DFT results

formula, symmetry, case, theory, result, lab value
tetragonal Hf₂ZrNi₄Sb₄, No. 121, -, HSE06, theoretical minimum vertical band gap 1.244 eV, -
orthorhombic ScAl₄N₅, No. 71, "biaxial ε∥ = -2.4%, (001) plane", HSE06, theoretical minimum vertical band gap 2.990 eV; median of the energy distribution of optical transitions 10.34 eV, "Al0.8Sc0.2N (alloy, P63mc): band gap = 5.0 eV (film, absorption edge from spectroscopic ellipsometry)"